Calculated properties

According to HSEsol, a Nb1 O4 Ti1(100) slab (I-4m2, #119) (d_slab = 5.9 Å) has a magnetic moment of 0.08 μB per atom. According to DFT-PBE, the (10-10) surface of NiAs-type CrSb (P63/mmc) (10.4 Å film) has a magnetic moment of 1.48 μB per atom. At the DFT-PBE level, a Co3 Mn1(110) slab (Pmmm, #47) (d_slab = 4.0 Å) (remark: doubtful: the cells may differ in a second way, such as a distortion that only some of them made, so their differences needn't come from the stated change) shows a magnetic moment of 2.25 μB per atom. According to rev-vdW-DF2, a 2D sheet of 2H-VTe2 (layer number N = 1) has a magnetic moment of 0.33 μB per atom. According to DFT-PBEsol, an Al1 Co2 Pt1(100) slab (I4/mmm, #139) (d_slab = 3.6 Å) has a magnetic moment of 0.80 μB per atom. At the DFT-r2SCAN level, a Fe1 Ge1 Hf1(10-10) slab (P-62m, #189) (d_slab = 11.2 Å) (remark: doubtful) shows a magnetic moment of 0.58 μB per atom. According to DFT (LDA), a Ni4 Pd1(100) slab (C2/m, #12) (d_slab = 10.8 Å) has a magnetic moment of 0.61 μB per atom. At the DFT-r2SCAN level, N5 Ni4 Sc1 (P4/mmm, #123) shows a magnetic moment of 0.24 μB per atom. At the WC level, a slab model of the (10-10) surface of P1 V1 (t ≈ 8 Å, outermost P atoms replaced with Se) (remark: doubtful) shows a magnetic moment of 0.00 μB per atom. According to DFT-PBEsol, a Cr1 Ni1 Te2(11-20) slab (P-3m1, #164) (d_slab = 8.0 Å) has a magnetic moment of 0.68 μB per atom. At the DFT-PBEsol level, a Cd1 Mn1 S1 Se1(11-20) slab (R3m, #160) (d_slab = 7.6 Å) (remark: not the ground state) shows a magnetic moment of 1.24 μB per atom. According to WC, bcc Fe (Im-3m, #229) has a magnetic moment of 2.07 μB per atom. Experiment gives it a saturation moment per atom of 2.2 μB (bcc, 0 K). According to DFT (LDA), a sheet of Cr4S3OBr4 has a magnetic moment of 1.00 μB per atom. At the DFT (LDA) level, a 2D sheet of Pt1 S1 Se3 V1 (Pm, #6) (layer number N = 1) shows a magnetic moment of 0.13 μB per atom. According to DFT-PBE, the (110) surface of inverse Heusler Mn2RuSi (F-43m) (4.0 Å film) has a magnetic moment of 1.57 μB per atom. According to vdW-DF-cx, a 2D sheet of Cl6 Mn1 Ni2 (C2/m, #12) (2 ML) has a magnetic moment of 1.00 μB per atom. At the DFT (LDA) level, a H1 Ni2(11-20) slab (R-3m, #166) (d_slab = 6.4 Å) shows a magnetic moment of 0.23 μB per atom. According to DFT-HSE06, a slab model of the (111) surface of Cr (t ≈ 7 Å, outermost Cr atoms replaced with Mn) (remark: doubtful) has a magnetic moment of 0.50 μB per atom. At the DFT-PBEsol level, the (10-11) surface of FePt2Ni2 (R-3m) (9.1 Å film) shows a magnetic moment of 0.89 μB per atom. According to r2SCAN+rVV10, a Co1 F4 Li1(010) slab (P2_1/c, #14) (d_slab = 4.8 Å) (remark: not the ground state) has a magnetic moment of 0.67 μB per atom. According to DFT-PBE, Fe1 Ni1 (R-3m, #166) has a magnetic moment of 1.59 μB per atom. When Fe0.5Ni0.5 (alloy, Fm-3m) is measured, the saturation moment per atom is 1.65 μB (magnetisation). According to PW91, Co3 Fe1 Ni3 Pd1 (P-4m2, #115) has a magnetic moment of 1.20 μB per atom. At the DFT-PBE level, a Fe1 O3 Si1(001) slab (C2/c, #15) (d_slab = 9.9 Å) shows a magnetic moment of 0.80 μB per atom. At the DFT-PBE level, the (10-10) surface of PdNi2 (P-3m1) (11.4 Å film) (remark: doubtful) shows a magnetic moment of 0.58 μB per atom. At the DFT-PBE level, Co2 Ir1 Ni1 (P2_1/m, #11) shows a magnetic moment of 1.09 μB per atom. According to DFT-PBE, the (100) surface of MgCu2O3 (Pmmn) (6.1 Å film) (remark: doubtful) has a magnetic moment of 0.11 μB per atom. According to DFT-PBEsol, a Cu2Sb-type MnAlGe(100) slab (P4/nmm, #129) (d_slab = 3.8 Å) has a magnetic moment of 0.97 μB per atom. At the DFT-PBEsol level, O8 Ta1 Ti1 V2 (P2/m, #10) shows a magnetic moment of 0.25 μB per atom. According to DFT-HSE06, a 2D sheet of CdCl2-type CoCl2 (3 ML) has a magnetic moment of 1.00 μB per atom. At the DFT-PBE level, Ag1 Co2 Cu4 (C2/m, #12) shows a magnetic moment of 0.47 μB per atom. At the optB88-vdW level, Cr1 Hf1 N3 Ti1 (Imm2, #44) shows a magnetic moment of 0.35 μB per atom. At the DFT-PBEsol level, Fe4 Ni1 Pd3 Pt4 (P1, #1) shows a magnetic moment of 1.25 μB per atom.